## K₂TlInO₄ in #10
GGA-PBEsol results
volume per atom: 15 Å^3/atom

## CuCd2AlSe4 in I-42m
r²SCAN results
volume per atom: 25 Å^3/atom

## rock salt GeSe
PBEsol0 results
volume per atom: 21 Å^3/atom
observed: GeSe (Pnma): volume = 22.91 Å³/atom (diffraction)

## FeNiPd₇ in #42
r²SCAN results
volume per atom: 14 Å^3/atom